Computed values

compound & symmetry & case & theory & result & measured \\
\hline
lanthanum nickel titanium oxide La$_2$NiTiO$_6$ & P4/mmm & at 6 GPa & PBE+U & electronic density of states near the Fermi level (within about 0.2 eV) 0.032 states/eV per atom; DOS spin polarization near E$_F$ 47.11 %; highest spin magnetic moment among all atomic sites 1.804 μ_B & La2NiTiO6 (P21/c) at ambient pressure: ordered moment 2.05 μB (for Ni, 1.5 K, neutron powder diffraction) \\
HfTaNbC3 & P3m1 & - & r²SCAN+rVV10 & electronic density of states near the Fermi level (within about 0.2 eV) 0.254 states/eV per atom & - \\
rock-salt NbC & - & - & WC & electronic density of states near the Fermi level (within about 0.2 eV) 0.361 states/eV per atom; mean carrier speed at the Fermi energy 8.188 10⁵ m/s & - \\
Ge$_2$SiC & P3m1 & at 1.5 GPa & GFN1-xTB (tight binding) & electronic density of states near the Fermi level (within about 0.2 eV) 0.444 states/eV per atom; mean carrier speed at the Fermi energy 5.377 10⁵ m/s & - \\
platinum palladium nickel silicide PtPdNi$_2$Si$_4$ & Pm & - & r2SCAN meta-GGA & electronic density of states near the Fermi level (within about 0.2 eV) 0.314 states/eV per atom & - \\
WHfS$_3$Se & P3m1 & on the lattice of WTiS3Se & GGA-PBE & electronic density of states near the Fermi level (within about 0.2 eV) 0.230 states/eV per atom & - \\
Ti$_5$CN$_4$ & R$\bar{3}$m & - & DFT-LDA & electronic density of states near the Fermi level (within about 0.2 eV) 0.371 states/eV per atom & - \\
MgCu3S4 & P4mm & at 8 GPa & GGA-PBE & electronic density of states near the Fermi level (within about 0.2 eV) 0.328 states/eV per atom & - \\